DFT results

Crystal	Symmetry	Case	Method	Remark	Result	observed
BaZrPbO5	#15	biaxially strained by +0.5% in the (100) plane	PBEsol	-	calculated E_gap 1.11 eV	-
C10H4Sb2S2	#14	-	r²SCAN+D3(BJ)	-	formation energy 0.41 eV per atom	-
CsK3S2	Fmmm	-	MACE-MPA-0 (machine-learned potential)	-	transverse wave speed cT in a polycrystalline solid 1.856 km s⁻¹; Debye temperature from elastic constants 183.3 K	-
InCu2Sb	#11	-	r2SCAN	-	crystal density 8.220 g/cc; mean nearest-neighbor separation 2.578 Å; unit-cell parameter a 5.073 Å; unit-cell parameter b 4.113 Å; unit-cell parameter c 7.359 Å; cell angle beta (conventional cell) 106.9 °	-
Al2In4SbPAs4	#8	-	PBEsol+D3(BJ)	-	orientationally averaged effective hole mass (harmonic average) 0.088 mₑ	-
W3S2Te4	#156	P = 4.5 GPa	r²SCAN+D3(BJ)	-	cell volume per atom 21.5 Å³ per atom	-
Ta2GaC	#166	-	PBEsol+SOC	-	calculated E_gap 0.00 eV	-
ordered In0.8Ga0.2N	#82	biaxially strained by +2.4% in the (001) plane	r²SCAN+D4	-	strain energy 7.753 meV per atom; mean in-plane stress σ∥ (positive = tensile) 3.467 GPa	-
Nb2Ni5Al	Pmmm	-	PBEsol	-	formation energy -0.18 eV per atom	-
C20H8S2	#14	P = 4.5 GPa	SCAN+rVV10	-	electron band mass 2.58 mₑ	-
PbO	#225	constrained to the BaO lattice	r2SCAN	-	calculated E_gap 0.25 eV	unstrained PbO (phase not stated): band gap 2.0 eV
C14H12O8S4	P-1	at 1.5 GPa	r²SCAN+D4	doubtful	electron band mass 3.24 mₑ	-
SnCd4S3Se2	#12	-	r2SCAN	-	formation energy -0.63 eV per atom	-
NiMn2NbO6	#1	-	PBEsol	-	Hill shear modulus 56.51 GPa; aggregate Young's modulus Y (VRH) 151.1 GPa; largest local spin magnetic moment μ_spin 3.587 Bohr magnetons; VRH Poisson's ratio 0.337; longitudinal wave speed cL in a polycrystal 6.328 km s⁻¹; transverse wave speed cT in a polycrystalline solid 3.140 km s⁻¹	-
Ca2In	#36	-	BEEF-vdW	-	energy per atom referenced to the P-62m structure 99.56 meV per atom	-
HgBe2Zn2STe4	#1	-	r2SCAN	-	crystal density 5.882 g/cc; mean nearest-neighbor separation 2.407 Å; unit-cell parameter a 7.166 Å; unit-cell parameter b 7.188 Å; unit-cell parameter c 10.96 Å; mean distance between the beryllium site and the 4 closest atoms 2.431 Å	-
C7H5P	#7	-	r²SCAN+D3(BJ)	-	calculated E_gap 2.96 eV	-
Y2Ni8SiGe	#71	biaxially strained by +2% in the (001) plane	r2SCAN	-	cell volume per atom 13.9 Å³ per atom	-
GeC	#160	constrained to the SiC lattice	PBEsol	-	lowest optical phonon frequency at Γ (imaginary shown as negative) 21.50 1/cm	-
ScFeCo	#74	-	PBEsol+DMFT	-	calculated E_gap 0.00 eV	-
Te2I	C2/m	-	HSE06+D3(BJ)	-	calculated min. direct gap 1.183 eV; orientationally averaged effective hole mass (harmonic average) 0.322 mₑ	-
V2TiSi2C5	#156	-	PET-OMat-S (machine-learned potential)	without LO-TO splitting	highest optical phonon frequency at Γ 789 1/cm	-
MgCN2	R-3m	-1.5% biaxial strain in the (11-20) plane, other dimensions held	mBJ	-	orientationally averaged effective hole mass (harmonic average) 1.326 mₑ	-
TlKS	Pnma	-	SCAN	-	formation energy -0.87 eV per atom	-
Pb2Cd4Se3Te3	#8	P = 1.5 GPa	GW (G0W0@r²SCAN)	-	calculated min. direct gap 1.802 eV	-
Ba2Ag2ZnO2Te2	I4/mmm	-	r2SCAN	-	formation energy -1.48 eV per atom	-
Co3PtCu2	Amm2	-	MACE-MPA-0 (machine-learned potential)	-	Hill shear modulus 79.06 GPa; aggregate Young's modulus Y (VRH) 206.7 GPa; VRH Poisson's ratio 0.307; longitudinal wave speed cL in a polycrystal 4.998 km s⁻¹; transverse wave speed cT in a polycrystalline solid 2.638 km s⁻¹; Debye temperature from elastic constants 381.9 K	-
Ge4Si7C	#156	biaxially strained by +0.75% in the (0001) plane	PBEsol	-	cell volume per atom 19.6 Å³ per atom	-
FeCSi	#12	AFM, alternating (010) planes	r2SCAN	-	calculated E_gap 0.00 eV	-
Hg2CrAl3O8	#166	-	HSE06	doubtful: it includes the strain energy of another functional's geometry	formation energy -2.16 eV per atom	-
cubic SrTiO3	#221	(111) biaxial strain, ε∥ = +2.4%, ε⊥ = 0	DD-r²SCANH	-	calculated E_gap 3.55 eV	unstrained SrTiO3 (Pm-3m): band gap 3.2 eV (powder, photoelectrochemical photocurrent spectrum)
beta-MoSi2	-	biaxially strained by +1.6% in the (10-10) plane	HSE06	-	calculated min. direct gap 1.134 eV; strain energy 10.94 meV per atom; mean in-plane stress σ∥ (positive = tensile) 8.270 GPa	-